First-principles data

PET-OMat-S (machine-learned potential) predicts that Fe9Al3O2 in P-3m1 (remark: without LO-TO splitting) has a maximum zone-center phonon frequency (no LO-TO splitting) of 393 cm-1. PET-OMat-S (machine-learned potential) gives FePt4Mn4 in I4/mmm (remark: without LO-TO splitting) a maximum zone-center phonon frequency (no LO-TO splitting) of 262 cm-1. MACE-MPA-0 (machine-learned potential) predicts that Ir3GaB in R-3m (remark: without LO-TO splitting) has a maximum zone-center phonon frequency (no LO-TO splitting) of 583 cm-1. PET-OMat-S (machine-learned potential) gives WRuCoAl in Pmmm (remark: without LO-TO splitting) a maximum zone-center phonon frequency (no LO-TO splitting) of 354 cm-1. GFN1-xTB (tight binding) predicts that Pb5HgSeTe5 in P3m1, No. 156 (remark: without LO-TO splitting) has a maximum zone-center phonon frequency (no LO-TO splitting) of 180 cm-1. MACE-MPA-0 (machine-learned potential) gives Y8GaSb3Te4 in R-3m, No. 166 (remark: without LO-TO splitting) a maximum zone-center phonon frequency (no LO-TO splitting) of 164 cm-1. PBEsol predicts that Rb2GeClBr3 in Immm, No. 71 (remark: without LO-TO splitting) has a maximum zone-center phonon frequency (no LO-TO splitting) of 127 cm-1. PBEsol gives Ru3Ni in Imm2, No. 44 (remark: without LO-TO splitting) a maximum zone-center phonon frequency (no LO-TO splitting) of 274 cm-1. r2SCAN gives HgMg2S2Se in P3m1, No. 156 (remark: without LO-TO splitting) a maximum zone-center phonon frequency (no LO-TO splitting) of 342 cm-1. r2SCAN+D3(BJ) predicts that C14H10 in P21, No. 4 (under 2 GPa) (remark: without LO-TO splitting) has a maximum zone-center phonon frequency (no LO-TO splitting) of 3238 cm-1. In experiments on C14H10 (P21) at ambient pressure, the highest zone-centre phonon is 3088 cm⁻¹ (295 K, Raman scattering). SevenNet-l3i5 (machine-learned potential) gives SrCu2GeO4 in I-42m (remark: without LO-TO splitting) a maximum zone-center phonon frequency (no LO-TO splitting) of 615 cm-1. SevenNet-l3i5 (machine-learned potential) predicts that Mn3Ga4 in Immm, No. 71 (remark: without LO-TO splitting) has a maximum zone-center phonon frequency (no LO-TO splitting) of 259 cm-1. PBEsol predicts that Ga3In2 in R-3m, No. 166 (remark: without LO-TO splitting) has a maximum zone-center phonon frequency (no LO-TO splitting) of 154 cm-1. PET-OMat-S (machine-learned potential) gives Ba2Ni3O5 in Cmmm, No. 65 (remark: doubtful: it relaxed to a cell whose proportions differ from the given one's by over 8%; without LO-TO splitting) a maximum zone-center phonon frequency (no LO-TO splitting) of 604 cm-1. PET-OMat-S (machine-learned potential) gives Ag3Sn4 in P-3m1, No. 164 (remark: without LO-TO splitting) a maximum zone-center phonon frequency (no LO-TO splitting) of 138 cm-1. PET-OMAD-S (machine-learned potential) gives Ca4Cu8GaGeAs6 in I-42m, No. 121 (remark: without LO-TO splitting) a maximum zone-center phonon frequency (no LO-TO splitting) of 260 cm-1.